formula & symmetry & system & method & result & observed \\
\hline
O3SrTc & C2/m & - & DFT-r2SCAN & computed direct band gap 0.614 eV & - \\
MoTe2 & P63mc & freestanding sheet, 1 layer & rVV10 & computed direct band gap 1.032 eV & bulk MoTe2 (P63/mmc): smallest direct gap 1.03 eV (room-temperature photoluminescence) \\
wolframite-type GaNbO4 & - & - & TM & computed direct band gap 3.416 eV & - \\
Ga4S2SeTe & Pm & freestanding sheet, 2 layers & GW (G0W0 from r2SCAN) & computed direct band gap 2.574 eV & - \\
Ca3N3V & Cmcm & - & HISS & computed direct band gap 2.351 eV & - \\
(11-20) LuO3Y surface & R3c & 5.7 Å film & HSEsol & computed direct band gap 4.896 eV & - \\
InGa4P5 & R3m & - & HISS & computed direct band gap 2.361 eV & - \\
Be2HgTe4Zn & P3m1 & - & DFT-HSE06 & computed direct band gap 1.526 eV; m_h* (harmonic average over directions) 0.307 m₀ & - \\
orthorhombic-I ZrO2 & Pbca & - & DFT-HSE06 & computed direct band gap 5.561 eV & ZrO2 (monoclinic, P21/c): smallest direct gap 5.3 eV (electron energy loss spectroscopy) \\
(100) Cl2LiRb surface & P4/nmm & 4.7 Å film & HSE12s & computed direct band gap 6.326 eV & - \\
PbClBr & Pnma & (110) surface, 7.8 Å film & HISS & computed direct band gap 4.620 eV & - \\
S8Se2Sn5 & C2/m & - & rVV10 & computed direct band gap 0.792 eV & - \\